DFT results

crystal & symmetry & theory & average volume per atom [Å³/atom] & observed \\
\hline
Ca2SnO4 & Fddd & DFT (r2SCAN) & 15 & Ca2SnO4 (Pbam): volume 13.02 Å³/atom (diffraction) \\